With r²SCAN, we obtain for rhombohedral In₂Zn₂MgO₆ (R3m) a lattice constant a of 3.416 Å, a unit-cell parameter c of 41.55 Å, a mass per unit volume of 5.705 g/cm3 and an average nearest-neighbour interatomic distance of 1.999 Å.
With r²SCAN+D3(BJ), we obtain for cubic HfZn₆O₈ (Fm3̄m) a total (electronic + ionic) dielectric constant of 23.2.
With TM, we obtain for trigonal ordered SnBeS₀.₅Se₁.₅ (P3m1) (remark: doubtful: the cell isn't fully relaxed) a formation enthalpy of -0.48 eV/atom.
With PBEsol, we obtain for rhombohedral BaLi₄P₂ (R3̄m) a n_avg (long-wavelength limit, mean over directions) of 2.926.
With PET-MAD-S 1.6 (machine-learned potential), we obtain for orthorhombic ordered Sc₀.₂₅In₀.₅Al₀.₂₅N (Cmmm) a shear modulus (VRH average) of 125.4 GPa, a Young's modulus (Voigt–Reuss–Hill average) of 314.4 GPa, a Poisson's ratio (Voigt–Reuss–Hill average) of 0.254, a polycrystalline longitudinal sound velocity of 7.571 km/s, a vt (polycrystal) of 4.349 km/s and a Debye temperature ΘD from the average sound velocity of 642.8 K.
With PET-OMAD-S (machine-learned potential), we obtain for In5P2As3 (Cm) a lowest zone-center optical phonon frequency (negative if imaginary) of 48.60 cm⁻¹.
Calculations on ZrNb4 (C2/m) (on the lattice of TiNb4) with HSEsol yield a D(E) averaged from about 0.2 eV below to about 0.2 eV above EF of 1.137 states/eV per atom.
Calculations on orthorhombic ordered Cs₀.₅Rb₀.₅Li₂P (Pmm2) with DD-r²SCANH yield a theoretical energy band gap of 2.10 eV.
Calculations on tetragonal ScAgS₂ (I4̄2d) with r²SCAN yield a theoretical energy band gap of 2.04 eV.
With r²SCAN+D3(BJ), we obtain for 1T-vanadium diselenide (biaxially strained by +1.6% in the (0001) plane) a lattice constant a of 3.456 Å, a unit-cell parameter c of 5.958 Å, a mass per unit volume of 5.629 g/cm3, an average nearest-neighbour interatomic distance of 2.500 Å, a shortest Se–neighbor distance in the first coordination shell of 2.500 Å and a longest Se bond length in the first coordination shell of 2.500 Å. Measurements on unstrained VSe2 (1T trigonal, P-3m1) find a = 3.356, c = 6.104 Å (powder X-ray diffraction).
With HSE06, we obtain for orthorhombic GaCuSeTe (I2₁2₁2₁) a theoretical minimum direct band gap of 1.231 eV. In experiments on GaCuSeTe (I-42d), the band gap is 1.5 eV (film, optical transmittance and reflectance).
Calculations on orthorhombic titanium monotelluride (TiTe) (Pnma) with PBEsol yield a lowest zone-center optical phonon frequency (negative if imaginary) of 83.91 cm⁻¹.